Calculated properties

DFT-PBE gives PrMn$_9$In$_2$ (#127) a cell parameter a of 8.544 Å and a lattice parameter c of 5.052 Å.
PET-MAD-S 1.6 (machine-learned potential) predicts that LaAl$_6$ (#221) has a softest optical mode frequency at q = 0 (negative if unstable) of -98.54 1/cm.
DFT-PBE predicts that ordered PbS$_{0.75}$Se$_{0.25}$ (#65) ((001) in-plane biaxial strain of +3%, no out-of-plane cell relaxation) has a softest optical mode frequency at q = 0 (negative if unstable) of -72.34 1/cm.
DFT (r2SCAN) gives rubidium bromide (RbBr) (#225) (keeping the KBr lattice) a m$_e$* of 0.36 m0.
r²SCAN+D3(BJ) gives Hg2Cd4Se3Te3 (P3m1) an E$_{form}$ of -0.47 eV/atom.
DFT-PBEsol predicts that cubic strontium stannate (#221) (+2% uniaxial deformation along [001], cell otherwise fixed) has a mean high-frequency relative permittivity of 4.692 and a static refractive index n(0) averaged over directions of 2.166.
DFT (r2SCAN) gives Heusler TmAu$_2$In (#225) a mean density of states in a window of roughly ±0.2 eV centred on E$_F$ of 2.313 states/eV per atom, a ⟨v$_F$⟩ of 1.923 10⁵ m/s, a spin polarization near the Fermi level of -81.29 % and a maximum local spin moment of 1.566 μ_B.
DFT-PBEsol gives ordered Sc$_{0.5}$In$_{0.5}$N (#12) (under biaxial strain of +2% in the (001) plane) a calculated electronic band gap of 1.10 eV.
DFT-PBE gives Ge$_7$C (#156) a second-order elastic constant C$_{44}$ of 42.51 GPa.
DFT-PBE predicts that a sheet of AgP2BiSe6 (-3% biaxial strain in its plane) has a m$_e$* of 0.21 m0.
DFT (LDA) gives TiCoSi (#62) a mean density of states in a window of roughly ±0.4 eV centred on E$_F$ of 0.753 states/eV per atom.
In the lab, MoO3 (orthorhombic alpha-MoO3, Pnma) shows a smallest direct gap of 3.2 eV (nanostructure, diffuse reflectance spectroscopy). PBE0 predicts that β′-MoO3 (P21/c) has a calculated minimum vertical band gap of 3.238 eV.
DFT-PBEsol predicts that Ga$_6$AsSb$_5$ (#8) (under biaxial strain of -0.5% in the (001) plane) has a cell volume per atom of 27.3 Å3/atom.
rev-vdW-DF2 predicts that TaMoS$_3$Se (#156) (under biaxial strain of -0.8% in the (0001) plane) has a mean density of states in a window of roughly ±0.2 eV centred on E$_F$ of 0.411 states/eV per atom, a strain energy E$_s$ of 2.148 meV/atom and an average in-plane stress (tensile positive) of -2.046 GPa.
DFT-PBEsol predicts that a sheet of InGaSSe (+3% biaxial strain in its plane) has a strain energy E$_s$ of 13.40 meV/atom and an avg. in-plane σ$_{2D}$ (tension > 0) of 2.120 N/m.
DFT-PBEsol predicts that CoNiCu$_2$ (#25) (+1.5% uniaxial deformation along [001], cell otherwise fixed) has a magnetic moment of 0.51 μ_B/atom.
MACE-MPA-0 (machine-learned potential) predicts that cubic perovskite GeTiO$_3$ has an E$_{form}$ of -2.08 eV/atom.
PBE+D3(BJ) gives WMo3S4Se4 (P3m1) (-1.2% biaxial strain in the (0001) plane) a lattice strain perpendicular to the (0001) planes of 0.457 %.
In experiments on Sn (I41/amd), the volume is 27.06 Å³/atom (298 K, diffraction). GFN1-xTB (tight binding) predicts that tin (Sn) (#221) (initial space group R$\bar{3}$m) has a cell volume per atom of 24.4 Å3/atom.
rev-vdW-DF2 gives Sn$_3$SeO$_6$ (#2) (under biaxial strain of +1.6% in the (001) plane) a m$_e$* of 0.63 m0.
DFT-PBE gives In$_6$GeS (#187) (at 1 GPa) a cell parameter a of 4.861 Å, a lattice parameter c of 12.03 Å, a crystal density of 5.353 g/cm3, a mean nearest-neighbour distance of 2.735 Å, a shortest Ge–X distance (X in the first shell) of 2.760 Å and a longest center-to-vertex distance in the Ge coordination polyhedron of 2.806 Å.
PET-MAD-S 1.6 (machine-learned potential) gives CuAlSSe (#160) (under biaxial strain of -0.75% in the (11$\bar{2}$0) plane) a cell volume per atom of 19.9 Å3/atom.
In the lab, unstrained TiO2 (rutile, P42/mnm) shows a smallest direct gap of 3.2 eV. GFN1-xTB (tight binding) predicts that rutile titanium dioxide (under +4.5% shear between [100] and [001]) has a calculated minimum vertical band gap of 1.454 eV.
PET-OMAD-S (machine-learned potential) gives B2 ScAl (#221) ((001) in-plane biaxial strain of +2.4%, no out-of-plane cell relaxation) a strain energy E$_s$ of 9.969 meV/atom and an average in-plane stress (tensile positive) of 3.396 GPa.